Computed values

SrCa₆Pb (P4/mmm)
functional: LDA
atomic volume: 34.7 Å³/atom

wurtzite GaP (P63mc)
functional: HSE06
calculated band gap E_g: 2.22 eV
measured: GaP (P63mc): band gap 2.19 eV (nanostructure, film, 10 K, photoluminescence excitation)

InGaAlN₃ (Imm2)
functional: PBE
lattice constant a: 3.070 Å
unit-cell parameter b: 4.406 Å
lattice constant c: 9.330 Å
density: 6.672 g/cm^3
⟨d_NN⟩: 2.088 Å

AgMnCrF₆ (P321)
functional: PBE+U
atomic volume: 13.7 Å³/atom

Co₆PdNi (Pm), (001)-plane biaxial strain: -1.5%
functional: EAM (force field)
strain-induced change in total energy: 5.696 meV atom⁻¹
average in-plane normal stress (+ tensile, − compressive): -5.402 GPa

Ge₃SiC (R3m)
functional: GFN1-xTB (tight binding)
G_H: 26.18 GPa
VRH-averaged elastic modulus E: 71.23 GPa
C11: 108.4 GPa
C12: 82.75 GPa
C13: 52.67 GPa
C33: 178.8 GPa

Sb4Al2P3As3 (P3m1)
functional: RPBE
remark: doubtful: the gap is so narrow that the bands may be crossed or inverted
calculated lowest direct band-gap energy E_dir: 0.233 eV

CuFeHf₂O₆ (R3)
functional: PBE
density: 7.945 g/cm^3
⟨d_NN⟩: 2.040 Å
lattice constant a: 5.389 Å
lattice constant c: 14.27 Å
mean distance d_avg of the 6 nearest atoms from the Hf site: 2.110 Å

InCrO3 (R3c), -1% biaxial strain in the (11-20) plane
functional: PBE
maximum site-projected spin moment: 2.699 Bohr magnetons
strain-induced change in total energy: 2.052 meV atom⁻¹
average in-plane normal stress (+ tensile, − compressive): -2.760 GPa
measured: InCrO3 (Pnma): ordered moment 2.5 μB (for Cr, at 1.5 K, by neutron diffraction, on a polycrystal)

half-Heusler yttrium platinum antimonide, +2% (001) biaxial strain, out-of-plane dimension fixed
functional: r²SCAN+SOC
strain-induced change in total energy: 13.99 meV atom⁻¹
average in-plane normal stress (+ tensile, − compressive): 4.438 GPa

thortveitite-type calcium pyroarsenate
functional: PBE
remark: doubtful
hole eff. mass (directional harmonic avg.): 2.982 m₀

PbAl₂HfO₆ (Imm2)
functional: LDA
hole eff. mass (directional harmonic avg.): 1.193 m₀

W₂MoSi₆ (C222), ε_[001] = -0.5%, uniaxial
functional: optB88-vdW
calculated band gap E_g: 0.00 eV

LaRu3As2 (P6/mmm)
functional: LAK
remark: doubtful: it includes the strain energy of another functional's geometry
formation enthalpy: -0.57 eV/atom

Ti2WMoAl12 (I4/mmm), at 9 GPa
functional: EAM (force field)
remark: doubtful: it relaxed to a cell whose proportions differ from the given one's by over 8%
atomic volume: 15.6 Å³/atom

NbMnN (I-4m2)
functional: r2SCAN
net magnetization: 1.00 μB per atom